Experiment gives unstrained Sn (I41/amd) a band gap of 0 eV (a metal, no gap). According to HSE, beta-Sn [I41/amd] (+1.5% uniaxial strain along [100], other dimensions held) has a calculated band gap of 0.00 eV.